{"formula": "NiSeS", "sg": "P21/c", "case": "(0 0 1) facet, 5.7 Å slab", "xc": "GGA-PBEsol", "computed Eg [eV]": 0.0}
{"formula": "AlInGa2As4", "sg": "P-42m", "xc": "GGA-PBEsol", "computed Eg [eV]": 0.4}
{"formula": "Li2TaNbO6", "sg": "R3", "xc": "LDA", "computed Eg [eV]": 4.0}
{"formula": "α-alumina", "sg": "R-3c", "case": "(0001) facet, 6.6 Å slab", "experimental value": "bulk Al2O3 (hR10, R-3c): band gap 8.7 eV (ceramic, >99% purity)", "xc": "PBEsol+D3(BJ)", "computed Eg [eV]": 4.9}
{"formula": "BaNCSCl", "sg": "P21/m", "case": "(0 1 0) facet, 11.4 Å slab", "xc": "optB86b-vdW", "computed Eg [eV]": 3.9}
{"formula": "Hf2TaC3", "sg": "I4/mmm", "case": "(0 0 1) facet, 6.9 Å slab", "xc": "GGA-PBEsol", "computed Eg [eV]": 0.0}
{"formula": "ZrTiS4", "sg": "P21/m", "case": "(0 1 0) facet, 7.3 Å slab", "xc": "r²SCAN", "computed Eg [eV]": 1.2}
{"formula": "Ga2AlNAs2", "sg": "I-4m2", "xc": "r²SCAN", "computed Eg [eV]": 0.2}
{"formula": "rock-salt TlBr", "sg": "Fm-3m", "case": "(110) surface, 13.9 Å film", "experimental value": "bulk TlBr (Pm-3m): band gap 2.68 eV", "xc": "HSE06@PBE", "computed Eg [eV]": 3.1}
{"formula": "GaPO4", "sg": "I-4", "case": "(100) surface, 9.9 Å film", "experimental value": "bulk GaPO4 (P3121): band gap 7.1 eV", "xc": "GGA-PBEsol", "computed Eg [eV]": 3.2}
{"formula": "CoCdSb4", "sg": "P21/c", "xc": "GGA-PBEsol", "computed Eg [eV]": 0.0}
{"formula": "BiSbSeTe2", "sg": "R3m", "case": "two-dimensional structure, 1 monolayer", "xc": "HSEsol", "computed Eg [eV]": 1.1}
{"formula": "copper indium telluride", "sg": "P-4m2", "case": "two-dimensional structure, number of layers: 2", "experimental value": "bulk CuInTe2 (I-42d): band gap 1.06 eV", "xc": "r²SCAN+D3(BJ)", "computed Eg [eV]": 0.8}
{"formula": "sodium borohydride", "sg": "P42/nmc", "xc": "HSE06", "computed Eg [eV]": 7.5}
{"formula": "WMoN", "sg": "Imma", "case": "(110) surface, 5.9 Å film", "xc": "GGA-PBEsol", "computed Eg [eV]": 0.0}
{"formula": "TaW3Si8", "sg": "Cmmm", "xc": "GGA-PBEsol", "computed Eg [eV]": 0.0}